First-principles data

- PdSi (P213): DFT (PBEsol) V/N 14.0 A^3/atom [experiment: PdSi (Pnma): volume = 14.65 Å³/atom (diffraction)]
- SnSi2O6 (C2, #5): rigid-ion Morse (force field) V/N 14.8 A^3/atom
- NbSSe (P-3m1, #164): optB86b-vdW V/N 20.8 A^3/atom
- Pb2ZrTiO6 (Pmm2, #25): DFT-LDA V/N 13.2 A^3/atom
- wurtzite AlN (P63mc): MACE-MPA-0+D3(BJ) (machine-learned potential) V/N 10.4 A^3/atom [experiment: volume = 10.43 Å³/atom (diffraction)]
- cotunnite-type SnCl2: rev-vdW-DF2 V/N 25.9 A^3/atom [experiment: volume = 26.49 Å³/atom (diffraction)]
- β-FeB (Pnma, #62): DFT-LDA V/N 7.5 A^3/atom [experiment: volume = 8.23 Å³/atom (300 K, diffraction)]
- hexagonal Li3Sb (P63/mmc, #194): PET-MAD-S 1.6 (machine-learned potential) V/N 19.6 A^3/atom [experiment: volume = 19.88 Å³/atom (diffraction)]